Computed values

trigonal KNaGe7 (#156) by r2SCAN+SOC (remark: doubtful) → electronic density of states near the Fermi level (within about 0.2 eV) 0.228 states/eV per atom
trigonal PbHgTe2 (#156) by GGA-PBE → ρ 6.523 g/cm^3, avg. NN distance rNN 2.946 Å, unit-cell parameter a 4.686 Å, lattice constant c 8.873 Å, average nearest-neighbor distance at the 4-coordinate Hg site 2.884 Å
trigonal ordered Cd0.25Zn0.75S (#156), +2.4% strain along the [1-100] axis, no transverse cell relaxation by r²SCAN → electron band mass 0.18 m_0
zinc-blende InP (F-43m) by r2SCAN+D3(BJ) → compression modulus 69 GPa [lab value: bulk modulus 72.47 GPa]
monoclinic Ga3AlP3As (#8) by HSE06@PBE → calculated smallest direct gap 2.101 eV
cubic NbAg7 (#229) by PW91 (remark: doubtful: it includes the strain energy of another functional's geometry) → E_f 0.36 eV/atom
NiAuAg6In4 (Cm), +2% biaxial strain in the (010) plane by r²SCAN → volume per atom 18.6 Å3/atom
alpha-Sn by GGA-PBE (remark: without LO-TO splitting) → highest phonon wavenumber at q = 0 (without LO–TO splitting) 173 1/cm [lab value: Sn (alpha-Sn, diamond structure, Fd-3m): highest zone-centre phonon 197 cm⁻¹ (film, Raman spectroscopy)]